Computed values

Calculations on HfTi2Nb2C4As (P63/mmc) with r2SCAN yield a ρ_calc of 7.91 g cm⁻³, a ΔE vs. competing phases of 2 meV atom⁻¹, an energy of cohesion of 7.11 eV atom⁻¹ and a density of states at the Fermi level of 0.39 per eV per atom. With r2SCAN, we obtain for NiTi2O6 (P42/mnm) a bulk elastic modulus of 231 GPa. Calculations on In2(CN2)3 (P321) with r²SCAN+rVV10 yield a ρ_calc of 3.82 g cm⁻³, a ΔE vs. competing phases of 18 meV atom⁻¹ and an energy of cohesion of 5.25 eV atom⁻¹. Calculations on interstitial He in La2ScZr4S10 (C2/m) with r2SCAN yield an E_bind (single He interstitial) of -0.52 eV, an excess volume of the cell with one added He atom over the pristine cell of 4.3 Å3 and a ΔM_tot of the cell on adding one He atom of 0.00 μB. Calculations on Y3BiO7 (P-1) with r2SCAN yield a bulk elastic modulus of 151 GPa. Calculations on Rb6PtTe2 (Immm) with r²SCAN+rVV10 yield a bulk elastic modulus of 14 GPa. With r2SCAN, we obtain for V2W4O17 (P-1) a calculated E_g of 2.54 eV. With HSE06, we obtain for ZnCo2F6 (P42/mnm) a formation energy per atom of -2.52 eV atom⁻¹. With r2SCAN, we obtain for SrO (10-11) (P63/mmc) (remark: on (10−11), C next to Sr, H to O) a r2SCAN final-state (FS) energy of CH4 split into neighbouring adsorbates of -0.26 eV. Measurements on RhSi (P21/c) find a volume of 13.04 Å³/atom (diffraction). Calculations on B20 RhSi (P213) with r2SCAN yield a volume per atom of 12.8 Å^3/atom. Measurements on MoTe2 (P63/mmc) find a density of 7.7 g/cm³ and a cohesive energy of 4.05 eV per atom (heats of formation). Calculations on MoTe2 (P-62c) with r2SCAN yield a ρ_calc of 6.81 g cm⁻³, a ΔE vs. competing phases of 9 meV atom⁻¹ and an energy of cohesion of 3.68 eV atom⁻¹. With r2SCAN, we obtain for the (20-21) surface of hexagonal ReB2 (P63/mmc) a surface energy σ of 3.71 J/m^2.